Simulation summary

Stillinger-Weber (force field) gives ordered Hg0.25Zn0.75Se in P3m1 a bulk modulus of 62 GPa. hybrid DFT (HSE06) gives Co2Ni3Ru3 in Immm a net spin moment of 1.53 μB/atom. hybrid DFT (HSE06) predicts that Au3SnBiSb in Cmcm has an electronic density of states near the Fermi level (within about 0.4 eV) of 0.388 states/eV per atom and a highest zone-center phonon frequency of the computed cell of 143.4 1/cm. DFT-PBEsol predicts that Mg3BN3 in P4/mmm (+2.4% uniaxial strain along [110], other dimensions held) has a strain energy E_s of 3.392 meV per atom and a uniaxial tensile stress (negative in compression) of 4.252 GPa. DFT-PBEsol gives ordered CrTe1.5Se0.5 in P21 an electronic density of states near the Fermi level (within about 0.4 eV) of 0.572 states/eV per atom, a spin polarization near E_F of -4.53 %, a G_VRH of 46.61 GPa, an E_VRH of 115.1 GPa, a highest zone-center phonon frequency of the computed cell of 259.2 1/cm and a max. atomic spin moment m_s of 2.682 μB. DFT (r2SCAN) predicts that BaPd2Sn2 in C2/m (+1.6% uniaxial strain along [100]) has a first-shell Pd bond distance (max.) of 2.996 Å and a mean transverse strain ε_trans of -0.463 %. rev-vdW-DF2 predicts that Na2PbGeTe2Se2 in Fmm2 (remark: doubtful: it includes the strain energy of another functional's geometry) has an enthalpy of formation of -0.57 eV atom⁻¹. DFT-PBEsol gives In4BP5 in I-4m2 a G_VRH of 34.35 GPa, an E_VRH of 89.58 GPa, an elastic constant C11 of 122.7 GPa, an elastic constant C12 of 39.83 GPa and an elastic constant C13 of 60.27 GPa. BLYP predicts that HfTi2N in Cmmm has an enthalpy of formation of -0.97 eV atom⁻¹. In experiments on AgIn2 (I4/mcm), the volume is 22.17 Å³/atom (diffraction). PET-OMAD-S (machine-learned potential) gives AgIn2 in Fm-3m a mean atomic volume of 23.4 Å³ per atom. DFT (r2SCAN) predicts that Zn2Ge2P3Sb in C2 has a calculated minimum direct energy gap of 1.006 eV. DFT (r2SCAN) gives RbNaIn2Si2 in P4mm a mean atomic volume of 28.7 Å³ per atom. hybrid DFT (HSE06) gives La3LuO6 in P3m1 (+1.2% uniaxial strain along [0001]) a calculated bandgap energy of 5.34 eV. hybrid DFT (HSE06) gives Al2PSb in R3m (at 1 GPa) a calculated bandgap energy of 1.09 eV. hybrid DFT (HSE06) gives Ti4PAsBiSb in P2/m a bulk modulus of 112 GPa. hybrid DFT (HSE06) predicts that MgTlF3 in Pm-3m (at 8 GPa) has a calculated minimum direct energy gap of 5.270 eV. DFT-PBEsol predicts that La2NiCu3 in Pmm2 has a mean atomic volume of 19.4 Å³ per atom. optB88-vdW predicts that Cs2LiRhCl6 in P-3m1 has a mean atomic volume of 26.6 Å³ per atom. hybrid DFT (HSE06) predicts that Pt2MgGa in P4/mmm has a calculated bandgap energy of 0.00 eV. As measured, H3BOF4 (P-1) at ambient pressure has a volume of 9.84 Å³/atom (diffraction). HSE06+D3(BJ) gives H3BOF4 in P-1 (at 1.5 GPa) a mean atomic volume of 8.7 Å³ per atom. RS-DDH predicts that Cs2Li2SSe in P4mm has a calculated bandgap energy of 3.94 eV. OFR2 gives AuPdSb in P213 a mean atomic volume of 20.4 Å³ per atom. hybrid DFT (HSE06) gives MgMn2Zn4O7 in R3m (on the lattice of MgCd2Zn4O7) a max. atomic spin moment m_s of 4.288 μB. DFT (r2SCAN) predicts that Ag2Al2Se2TeS in P1 (at 4 GPa) has a mean atomic volume of 23.3 Å³ per atom. RPA@r²SCAN gives LaRh2B2C in I4/mmm an enthalpy of formation of -0.59 eV atom⁻¹. In experiments on unstrained SnSe (Fm-3m), the volume is 27.27 Å³/atom (diffraction). rVV10 gives alpha-SnSe in Pnma (-0.8% uniaxial strain along [100]) a mean atomic volume of 28.7 Å³ per atom. DFT (LDA) gives ZrSnPt3Se10 in P3m1 an enthalpy of formation of -0.59 eV atom⁻¹. DFT (r2SCAN) gives PtCu2Al in F-43m an electronic density of states near the Fermi level (within about 0.2 eV) of 0.303 states/eV per atom and a ⟨v_F⟩ of 10.63 10⁵ m/s. DFT (LDA) gives MgCd2ZnTe4 in I-4 a mean atomic volume of 31.3 Å³ per atom. Hartree-Fock gives BaSrCrTaO6 in F-43m (remark: not the ground state) a bulk modulus of 185 GPa. PET-OMat-S (machine-learned potential) predicts that Cu6SnSb in Fm-3m has a minimum optical phonon frequency ω_min at the Γ point (imaginary modes negative) of 63.66 1/cm. DFT (r2SCAN) gives Cu3In2AlO6 in C2/m a minimum optical phonon frequency ω_min at the Γ point (imaginary modes negative) of 59.11 1/cm.